Simulation summary

Q: What does DFT (LDA) give for Ga4Sb3P (space group P-43m)?
A: The volume is 25.5 Å³/atom.

Task: estimate the vdW-DF-cx result for HfZrCl8 (space group P-1) (2 + 2 superlattice).
Answer: volume 27.1 Å³/atom

Q: What does MACE-MPA-0 (machine-learned potential) give for YTaSiGe (space group Pc) (2 + 2 superlattice)?
A: The volume is 18.6 Å³/atom.

Task: estimate the PBE+D3(BJ) result for ordered Hf0.5Zr0.5SSe (space group #156) (periodic 1/1 multilayer).
Answer: volume 23.0 Å³/atom

Task: estimate the DFT-PBEsol result for Ba2TaSnO6 (space group #123).
Answer: volume 14.4 Å³/atom

Task: estimate the PET-OMat-S (machine-learned potential) result for Si2N2O (space group Cmc21).
Answer: volume 12.2 Å³/atom
Experiment gives Si2N2O (Cmc21) a volume of 11.76 Å³/atom (diffraction).

Task: estimate the DFT-PBEsol result for TiMo2RuCN (space group Pmm2) (2 + 2 superlattice).
Answer: volume 11.7 Å³/atom

Q: What does EAM (force field) give for FePt2Ni (space group #47)?
A: The volume is 12.7 Å³/atom.

Q: What does DFT-PBEsol give for Cs2Pb2Br3Cl3 (space group R-3m) (1 + 1 superlattice)?
A: The volume is 37.8 Å³/atom.

Q: What does DFT (r2SCAN) give for ordered Sn0.5Si0.25Ge0.25 (space group #13) (periodic 2/2 multilayer)?
A: The volume is 28.1 Å³/atom.

Q: What does DFT-PBE give for TiWSeS (space group #156)?
A: The volume is 15.7 Å³/atom.

Task: estimate the DFT-PBEsol result for ordered Ta0.5Nb0.5N (space group #25).
Answer: volume 10.7 Å³/atom